Calculated properties

According to MACE-MPA-0 (machine-learned potential), AlB2 [P6/mmm] (remark: without LO-TO splitting) has a highest-frequency Γ mode without LO–TO splitting of 638 1/cm. Measurements on it find a highest zone-centre phonon of 980 cm⁻¹ (hexagonal AlB2-type, Raman scattering).
According to DFT-PBEsol, Ge2BiSbTe5 [#1] (67% unlike-species pairs, P1 ordering) has a mean atomic volume of 30.4 Å^3/atom.
According to DFT-PBE, Fe2CoPd2Ni3 [#25] has a mean atomic volume of 12.4 Å^3/atom.
According to PBE0+D3(BJ)-ATM, ordered Sn0.25Ge0.75C [#6] has a calculated energy band gap of 1.28 eV.
At the PET-OMAD-S (machine-learned potential) level, ZrVSi2 [#47] shows a Voigt–Reuss–Hill shear modulus of 58.70 GPa, a Young's modulus (Voigt–Reuss–Hill average) of 154.6 GPa, a νH of 0.317, a longitudinal sound velocity vl (polycrystalline) of 6.326 km/s, a transverse wave speed cT in a polycrystalline solid of 3.274 km/s and a Debye temperature ΘD from the average sound velocity of 442.1 K.
At the DFT-PBEsol level, Zn3SSe2 [#119] (-2% [001] uniaxial strain) shows an average lateral strain of 0.765 %.
At the PET-OMat-S (machine-learned potential) level, Sc2ZrAs2Se2 [#47] shows a formation energy per atom of -1.25 eV atom⁻¹.
According to DFT-r2SCAN, beta-MoGe2 has a mean atomic volume of 15.0 Å^3/atom. Measurements on MoGe2 (Pnma) find a volume of 15.65 Å³/atom (diffraction).
At the rev-vdW-DF2 level, Cr2PCl [R3m] shows a magnetization M of 2.00 Bohr magnetons per atom.
At the DFT-PBEsol level, ZrV3N4 [#221] (keeping the Hf3ZrN4 lattice) shows a magnetization M of 0.57 Bohr magnetons per atom.
According to DFT-PBEsol, orthorhombic perovskite BaTiO3 (-2.4% biaxial strain in (001), no Poisson relaxation) has an E(ε) − E(0) of 19.66 meV atom⁻¹ and an average in-plane stress (tensile positive) of -10.54 GPa.
According to DFT-PBE, Li2Ba2Mg2O5 [#164] has a lattice parameter a of 3.465 Å, a cell length c of 14.29 Å, a ρ of 4.664 g/cc and a mean NN distance of 2.280 Å.
At the DFT (LDA) level, YBaCuFeO5 [#99] (+1.5% [001] uniaxial strain) shows a spin polarisation of the electronic states near the Fermi level of -24.98 %, a maximum site-projected spin moment of 3.170 μB, an E(ε) − E(0) of 0.742 meV atom⁻¹ and a uniaxial tensile stress (negative in compression) of 1.617 GPa.
According to DFT-PBEsol, Sc4InAl2GaN8 [P2/m] has a minimum distance from N to its nearest neighbors of 2.074 Å and a maximum distance from N to its first-shell neighbors of 2.316 Å.
At the DFT-r2SCAN level, Na4MnN2S [#123] shows an average DOS within approximately ±0.2 eV of the Fermi level of 0.239 states/eV per atom.
According to DFT-r2SCAN, K4PbO4 [P-1] (at 1 GPa) has a calculated Eg^dir of 2.248 eV.